Q: What does SevenNet-0 (machine-learned potential) give for hexagonal NbSiC2 in P63mc, No. 186 (remark: doubtful: it relaxed to a cell whose proportions differ from the given one's by over 8%)?
A: The bulk modulus B0 is 187 GPa.

Task: estimate the r2SCAN result for rutile SnO2 in P42/mnm, No. 136.
Answer: bulk modulus B0 209 GPa
Experimentally, SnO2 (P42/mnm) has a bulk modulus of 203 GPa (polycrystal, ultrasonic).

Q: What does r2SCAN give for bcc Fe in Im-3m?
A: The bulk modulus B0 is 178 GPa.
When it is measured, the bulk modulus is 168 GPa (293 K).

Task: estimate the GFN1-xTB (tight binding) result for monoclinic Pt5S4 in P21/c, No. 14.
Answer: bulk modulus B0 133 GPa

Task: estimate the PBE+D4 result for 2H-InSe in P63/mmc, No. 194 (P = 2 GPa).
Answer: bulk modulus B0 41 GPa
Experimentally, InSe (phase not stated) at ambient pressure has a bulk modulus of 24 GPa.

Q: What does PBEsol give for trigonal Sn3SSeTe in P3m1, No. 156?
A: The bulk modulus B0 is 54 GPa.

Task: estimate the PBEsol result for hexagonal NbZrB4 in P6/mmm, No. 191.
Answer: bulk modulus B0 275 GPa

Task: estimate the PET-OMat-S (machine-learned potential) result for cubic TiBaLiH6 in F-43m, No. 216.
Answer: bulk modulus B0 31 GPa